Simulation summary

Sc2InN3(10-10) in P-3m1, trigonal, 11.1 Å thick layer by PBEsol => ionization potential (IP) 3.74 eV
3R-AgInO2 by PBEsol => V/N 14.6 Å^3/atom; vs experiment: volume = 14.63 Å³/atom (diffraction)
CsCNO(0 0 1) in Pnma, orthorhombic, 11.2 Å thick layer by HSE06@PBE => computed minimum direct energy gap 5.697 eV
TiGeO4 in Cmmm, orthorhombic, In_Ge, 1 in every 4 substituted by SevenNet-0+D3(BJ) (machine-learned potential) => substitution energy E_sub 2.01 eV
Heusler MnNi2Sb by PBEsol => magnetization M 0.96 μ_B/atom; vs experiment: saturation moment per atom = 0.88 μB (L2_1)
CoAl7 in C2/m, (010) surface, 4.3 Å film by EAM (force field) => surface energy per unit area 1.48 J/m²
AlB3N2P2 in Cm by r2SCAN+D3(BJ) => me* 0.74 m0
CaMg3F8 in Pm-3m, cubic by PBE => calculated density 3.258 g/cm³, mean NN distance 2.206 Å, cell length a 5.131 Å, Ca–neighbour distance averaged over the 8 closest atoms 2.295 Å, Mg–neighbour distance averaged over the 8 closest atoms 2.198 Å
ordered AlP0.2As0.8 in R3m, rhombohedral by PBE => computed minimum direct energy gap 1.884 eV
omega-WB2, V_B^0 (site 3 of 3), 48 atoms per supercell by PBEsol => electronic DOS in a window of about ±0.4 eV centered on the Fermi energy 0.277 states/eV per atom
Pb3SSe2 in Immm by HSE06 => computed largest gap near EF 0.920 eV, computed ε(lowest unoccupied) − ε(highest occupied) 0.920 eV
ordered Ga1.5Al0.5O3 in R3, rhombohedral, Zn_Ga (site 1 of 3), 1 in every 12 substituted by r²SCAN => substitution energy E_sub 3.20 eV